DFT results

SnGeSeTe in R3m, (010) surface, 6.3 Å film; optB88-vdW; ionization potential (IP) 4.73 eV
Ge$_{5}$SiAsP$_{5}$ in Cm, 2D sheet, 2L; PBE+D3(BJ) (remark: doubtful); ionization potential (IP) 5.09 eV
beta-H$_{2}$CdO$_{2}$, 2D sheet, 2L; r²SCAN+D3(BJ); ionization potential (IP) 4.55 eV
Sb2Se3, neutral Se vacancy (site 2 of 3) in a sheet, 30-atom cell; DFT-PBE; ionization potential (IP) 4.96 eV
2H-indium(III) arsenide(10-10) slab, film 7.5 angstroms in thickness; RPBE; ionization potential (IP) 4.90 eV; vs measured: InAs (F-43m): ionisation energy 5.31 eV (photothreshold)
Ga2S3 in Imm2, (110) surface, 13.7 Å film; DFT (LDA); ionization potential (IP) 6.57 eV
hexagonal diamond Si in P63/mmc, (0001) surface, 9.5 Å film, hydrogen-capped; DFT-PBE; ionization potential (IP) 4.64 eV
Sn2S3Se in Pm, sheet, 3 layers; HSEsol (remark: doubtful); ionization potential (IP) 6.59 eV
SrCl2 in Pnnm, (100) surface, 9.9 Å film; DFT (r2SCAN); ionization potential (IP) 7.77 eV
MgSn$_{3}$O$_{4}$ in Pmm2, 2D sheet, 1L nanosheet; DFT (LDA) (remark: doubtful); ionization potential (IP) 5.57 eV
Ba$_{2}$AgSb(1 1 0) slab in Fm-3m, film 8.9 angstroms in thickness; HSE06@PBE (remark: doubtful: the step to a band edge, which was taken from another method's bands, may not hold here); ionization potential (IP) 3.08 eV
In$_{6}$SbAs$_{2}$P$_{3}$(10-10) slab in P31m, film 13.0 angstroms in thickness; hybrid DFT (HSE06); ionization potential (IP) 5.30 eV
Ga$_{3}$AsSb$_{2}$(11-20) slab in P3m1, film 6.3 angstroms in thickness; DFT-PBEsol; ionization potential (IP) 4.76 eV
InAlN$_{2}$(1 1 0) slab in I-42d, film 8.3 angstroms in thickness; DFT-PBE; ionization potential (IP) 5.22 eV
Al$_{2}$NP(11-20) slab in P3m1, film 5.2 angstroms in thickness; r²SCAN+rVV10; ionization potential (IP) 5.57 eV
3C-carborundum(1 1 0) slab, 10.8 Å film with H-terminated surfaces; HSE06@PBE; ionization potential (IP) 5.68 eV
cubic cadmium(II) sulfide(1 1 0) slab in F-43m, film 6.2 angstroms in thickness; DFT (LDA); ionization potential (IP) 6.07 eV; vs measured: CdS (phase not stated): ionisation energy 6.7 eV (single crystal, (110) face, 1x1 surface)
zinc-blende ZnS(1 1 0) slab, film 9.5 angstroms in thickness; DFT-PBEsol; ionization potential (IP) 6.02 eV; vs measured: ionisation energy 7.5 eV ((110) face, photoemission)
GaAlN$_{2}$(1 1 0) slab in P4/mmm, film 6.2 angstroms in thickness; HSE06@PBE; ionization potential (IP) 5.03 eV
TlGaSeTe in P3m1, sheet, 1 layer; PBE+D3(BJ) (remark: doubtful); ionization potential (IP) 5.14 eV
indium(III) phosphide (InP), (110) slab, about 8 Å thick, with antimony in place of the outermost phosphorus; PBE0@PBE; ionization potential (IP) 4.91 eV
body-centered tetragonal zinc(II) oxide(1 0 0) slab, film 5.6 angstroms in thickness; DFT (LDA); ionization potential (IP) 5.67 eV; vs measured: ZnO (P63mc): ionisation energy 7.82 eV (photoemission threshold)
W2SSe3 in C2/m, sheet, 2 layers; r²SCAN+D3(BJ); ionization potential (IP) 5.45 eV
ZrTiS4 in P21/m, (010) surface, 7.5 Å film; DFT-PBE; ionization potential (IP) 6.50 eV
YNbO4 in P21, (100) surface, 15.6 Å film; DFT-PBE; ionization potential (IP) 6.78 eV
InAlAs2 in P3m1, (11-20) surface, 8.3 Å film; DFT-PBEsol; ionization potential (IP) 5.31 eV
indium(II) selenide (InSe) in R3m, 2D sheet, 1L nanosheet; DFT (LDA); ionization potential (IP) 6.22 eV
InAl$_{2}$N$_{3}$(1 1 0) slab in Cmc2$_{1}$, film 4.9 angstroms in thickness; DFT (r2SCAN); ionization potential (IP) 5.11 eV
lead monoxide (PbO) in Pmn2$_{1}$, 2D sheet, 3L; r²SCAN+D3(BJ); ionization potential (IP) 4.78 eV
zinc-blende SiGe(1 1 0) slab, 4.0 Å film with H-terminated surfaces; DFT (r2SCAN); ionization potential (IP) 5.21 eV
Li$_{2}$NbBiO$_{6}$(11-20) slab in R-3, film 10.4 angstroms in thickness; vdW-DF-cx; ionization potential (IP) 7.09 eV
MgZnO2 in Pmc21, (010) surface, 16.8 Å film; DFT (LDA); ionization potential (IP) 5.36 eV